GW (G0W0@r2SCAN) predicts that GaInSSe (space group R3m) (biaxially strained by -0.8% in the (0001) plane) has a computed smallest direct gap of 1.982 eV.

CHGNet 0.3.0 (machine-learned potential) gives CsCuNpS3 (space group Cmcm) (uniaxial strain ε = +3% along [010]) an atomic volume of 27 Å³ per atom. As measured, unstrained CsCuNpS3 (Cmcm) has a volume of 25.55 Å³/atom (100 K, diffraction).